Q: What does revTPSS give for Mg2AsI (space group R3m) (at 2 GPa)?
A: The mean atomic volume is 29.6 Å³ per atom.

Q: What does DFT (PBEsol) give for TiCoAl4 (space group R-3m)?
A: The DOS within ~0.2 eV of EF is 0.802 states/eV per atom.

Q: What does DFT (PBEsol) give for stishovite (SiO2)?
A: The mean atomic volume is 7.9 Å³ per atom.
As measured, SiO2 (P42/mnm) has a volume of 7.77 Å³/atom (diffraction).

Q: What does GFN1-xTB (tight binding) give for AlGa2As3 (space group Imm2, No. 44) (+1.6% uniaxial strain along [010], other dimensions held)?
A: The elastic strain energy is 1.789 meV atom⁻¹ and the uniaxial normal stress (compression negative) is 1.458 GPa.

Task: estimate the DFT (PBEsol) result for LaCsTe2 (space group R-3m, No. 166).
Answer: C13 18.59 GPa, C33 45.33 GPa, C44 17.39 GPa, isotropic Poisson ratio (VRH) 0.271, longitudinal wave velocity of the polycrystalline aggregate 2.953 km s⁻¹ and polycrystalline transverse sound velocity 1.656 km s⁻¹

Q: What does SCAN give for Co7Rh (space group Amm2) (remark: doubtful: it includes the strain energy of another functional's geometry)?
A: The formation enthalpy is 0.01 eV per atom.

Task: estimate the DFT (PBEsol) result for ω-Ti.
Answer: frequency of the lowest Γ-point optical mode (negative values denote imaginary frequencies) 138.5 cm-1

Q: What does DFT (PBE) give for Ti3SrBa2O9 (space group P3m1, No. 156)?
A: The frequency of the lowest Γ-point optical mode (negative values denote imaginary frequencies) is 91.92 cm-1.